Calculated properties

ZnCd₂Se₃ (Imm2) / DFT (r2SCAN) / index of refraction for a-polarized light: 2.547 / nb: 2.558 / index of refraction for c-polarized light: 2.556
Hf₄CaSr₃O₁₂ (Pm) / DFT (r2SCAN) / nb: 2.016 / index of refraction (polarization at polar angle 28° from z, azimuth 0° from x): 2.019 / index of refraction (polarization at polar angle 62° from z, azimuth 180° from x): 2.027
CaBr₂·6H₂O (P321) / r2SCAN and r2SCAN+rVV10 / refractive index for light polarized perpendicular to the c axis: 1.620 / index of refraction for c-polarized light: 1.574
MgZnTe2 (Cm) / DFT (r2SCAN) / index of refraction (polarization at polar angle 10° from z, azimuth 180° from x): 2.464 / nb: 2.499 / index of refraction (polarization at polar angle 80° from z, azimuth 0° from x): 2.517
HfSc₂CaS₆ (R3) / DFT (r2SCAN) / refractive index for light polarized perpendicular to the c axis: 2.600 / index of refraction for c-polarized light: 2.621
ordered BeTe₀.₅S₀.₅ (I4̄2d) / DFT (r2SCAN) / refractive index for light polarized perpendicular to the c axis: 2.482 / index of refraction for c-polarized light: 2.489
W3Se2S4 (P-6m2) / DFT (r2SCAN) / refractive index for light polarized perpendicular to the c axis: 3.653 / index of refraction for c-polarized light: 2.249
3R-WS₂ / r2SCAN and r2SCAN+rVV10 / refractive index for light polarized perpendicular to the c axis: 3.652 / index of refraction for c-polarized light: 2.342 [measured: WS2 (P63/mmc): refractive index 3.75 (at 1550 nm, in the basal plane, spectroscopic ellipsometry); WS2 (layered, uniaxial, P63/mmc): refractive index 2.44 (at 1550 nm, along c, spectroscopic ellipsometry)]
HgAsP (R3m) / DFT (r2SCAN) / refractive index for light polarized perpendicular to the c axis: 3.790 / index of refraction for c-polarized light: 3.225
SrLi₂SiO₄ (P3₁21) / DFT (r2SCAN) / refractive index for light polarized perpendicular to the c axis: 1.680 / index of refraction for c-polarized light: 1.684
trigonal Se (P3121) / DFT (r2SCAN) / refractive index for light polarized perpendicular to the c axis: 2.990 / index of refraction for c-polarized light: 3.765 [measured: refractive index 3 (at 589 nm, in the basal plane, uniaxial form), refractive index 3.608 (trigonal, single crystal, at 1060 nm, along c, 296 K)]
Ag₂Sr₂SeSF₂ (P4mm) / DFT (r2SCAN) / refractive index for light polarized perpendicular to the c axis: 2.291 / index of refraction for c-polarized light: 2.043
WMg₂CaN₄ (Pmn2₁) / DFT (r2SCAN) / index of refraction for a-polarized light: 2.163 / nb: 2.123 / index of refraction for c-polarized light: 2.178
La₄O₄Se₃ (Amm2) / DFT (r2SCAN) / index of refraction for a-polarized light: 3.319 / nb: 2.313 / index of refraction for c-polarized light: 2.234
HfZnBa₂S₅ (Cmc2₁) / DFT (r2SCAN) / index of refraction for a-polarized light: 2.505 / nb: 2.379 / index of refraction for c-polarized light: 2.275
ZnBeTe2 (Cm) / r2SCAN and r2SCAN+rVV10 / index of refraction (polarization at polar angle 81° from z, azimuth 0° from x): 2.706 / nb: 2.709 / index of refraction (polarization at polar angle 9° from z, azimuth 180° from x): 2.731
PdBa₄P₂ (I4̄2d) / r2SCAN and r2SCAN+rVV10 / refractive index for light polarized perpendicular to the c axis: 3.107 / index of refraction for c-polarized light: 3.739
ordered Mg₀.₅Hg₀.₅Se (Pmn2₁) / DFT (r2SCAN) / index of refraction for a-polarized light: 2.674 / nb: 2.558 / index of refraction for c-polarized light: 2.545
ordered In₀.₂₅Ga₀.₇₅N (P3m1) / DFT (r2SCAN) / refractive index for light polarized perpendicular to the c axis: 2.458 / index of refraction for c-polarized light: 2.512
ZnCa₂As₂ (Cmc2₁) / DFT (r2SCAN) / index of refraction for a-polarized light: 3.056 / nb: 3.019 / index of refraction for c-polarized light: 3.019
ScIn(AsO4)2 (I-4m2) / DFT (r2SCAN) / refractive index for light polarized perpendicular to the c axis: 1.890 / index of refraction for c-polarized light: 2.030
Ta₃Bi₇O₁₈ (P1) / DFT (r2SCAN) / index of refraction (polarization at polar angle 26° from z, azimuth −175° from x): 2.312 / index of refraction (polarization at polar angle 86° from z, azimuth −78° from x): 2.410 / index of refraction (polarization at polar angle 64° from z, azimuth 14° from x): 2.421
Ag3PSe4 (I-42m) / r2SCAN and r2SCAN+rVV10 / refractive index for light polarized perpendicular to the c axis: 2.981 / index of refraction for c-polarized light: 2.985
ZnGaAlTe4 (I-4) / r2SCAN and r2SCAN+rVV10 / refractive index for light polarized perpendicular to the c axis: 2.848 / index of refraction for c-polarized light: 2.870